Simulation summary

W₃Ta₂N₅ (space group P6̄m2), +0.8% biaxial strain in the (0001) plane by PET-OMAD-S (machine-learned potential) -> mean atomic volume 10.4 A^3/atom
HgCa₂Sb (space group Fm3̄m), +1% biaxial strain in the (111) plane by PET-OMat-S (machine-learned potential) -> mean atomic volume 28.6 A^3/atom
21R-SiC (space group R3m), +1.5% uniaxial strain along [1-100] by DFT-PBEsol -> mean atomic volume 10.5 A^3/atom; vs lab value: unstrained SiC (P3m1): volume 10.33 Å³/atom (diffraction)
ordered Si₀.₅Ge₀.₂₅Sn₀.₂₅ (space group Pmma), +1.6% uniaxial strain along [100] by DFT (LDA) -> mean atomic volume 23.5 A^3/atom
CrNbSi (space group P6̄2m) by MACE-MPA-0 (machine-learned potential) -> mean atomic volume 14.1 A^3/atom
HfZrNi6 (space group P-6m2) by DFT-PBE -> mean atomic volume 13.1 A^3/atom
Al₂InAs₃ (space group P3m1) by PET-OMAD-S (machine-learned potential) -> mean atomic volume 24.6 A^3/atom
Nb2CoInS2 (space group Pm), +1.5% biaxial strain in the (001) plane by DFT-PBE -> mean atomic volume 16.9 A^3/atom
RuZrSi (space group P6̄2m), +2% biaxial strain in the (11-20) plane by DFT-r2SCAN -> mean atomic volume 16.3 A^3/atom; vs lab value: unstrained RuZrSi (P-62m): volume 15.78 Å³/atom (diffraction)
Sb3TeSe2 (space group P-3m1) by PBE+D3(BJ) -> mean atomic volume 28.1 A^3/atom
wurtzite ZnS by Stillinger-Weber (force field) -> mean atomic volume 19.7 A^3/atom; vs lab value: volume 19.81 Å³/atom (diffraction)
Ba2CaTeO6 (space group I4/m) by PET-OMAD-S+D3(BJ) (machine-learned potential) -> mean atomic volume 14.7 A^3/atom
Li5MnF8 (space group Cmmm) by PBE+U -> mean atomic volume 10.5 A^3/atom
In₂Zn (space group I4/mcm) by PET-MAD-S 1.6 (machine-learned potential) -> mean atomic volume 21.9 A^3/atom
HfY₂SiO₇ (space group Cm) by MACE-MPA-0 (machine-learned potential) -> mean atomic volume 14.9 A^3/atom
LaBrCl₂ (space group Pm), -1.5% uniaxial strain along [100] by SevenNet-0 (machine-learned potential) -> mean atomic volume 28.7 A^3/atom
Ti₂LaKO₆ (space group Amm2), +1% uniaxial strain along [100] by MACE-MPA-0 (machine-learned potential) -> mean atomic volume 12.3 A^3/atom
GaMn₂CrN (space group P4/mmm) by PET-OMat-S (machine-learned potential) -> mean atomic volume 11.0 A^3/atom
beta-ZnNi (space group Pm3̄m), -3.6% uniaxial strain along [001] by DFT-PBEsol -> mean atomic volume 11.5 A^3/atom; vs lab value: unstrained ZnNi (Pm-3m): volume 12.30 Å³/atom (diffraction)
CaCu₂SiTe₄ (space group I4̄2m) by DFT-PBEsol -> mean atomic volume 28.9 A^3/atom
ordered WSe₁.₅S₀.₅ (space group Cm), +0.8% biaxial strain in the (001) plane by PET-OMAD-S+D3(BJ) (machine-learned potential) -> mean atomic volume 18.5 A^3/atom
rock-salt AgCl, +3% biaxial strain in the (110) plane by DFT-PBEsol -> mean atomic volume 20.5 A^3/atom; vs lab value: unstrained AgCl (Fm-3m): volume 21.33 Å³/atom (diffraction)
Ba3Ti2ZrO9 (space group Cmmm), -0.8% biaxial strain in the (001) plane by DFT-r2SCAN -> mean atomic volume 13.3 A^3/atom
ordered Ge₀.₅Si₀.₅O₂ (space group Cmmm), +3% biaxial strain in the (001) plane by PET-OMat-S+D3(BJ) (machine-learned potential) -> mean atomic volume 9.1 A^3/atom